DFT results

## hexagonal close-packed Lu, -0.75% uniaxial strain along [11-20]
r2SCAN meta-GGA results
mean atomic volume: 28.9 Å³/atom
experimental value: unstrained Lu (P63/mmc): volume 29.50 Å³/atom (diffraction)

## Mn<sub>7</sub>Ir (Fm-3m, No. 225)
DFT (PBEsol) results
mean atomic volume: 10.9 Å³/atom

## Pd<sub>2</sub>Ti (I4/mmm, No. 139), -3% uniaxial strain along [100]
MEAM (force field) results
mean atomic volume: 15.1 Å³/atom

## Nb<sub>2</sub>AuCuAg<sub>4</sub>Te<sub>8</sub> (I-4m2, No. 119), at 3 GPa
DFT (PBEsol) results
mean atomic volume: 27.0 Å³/atom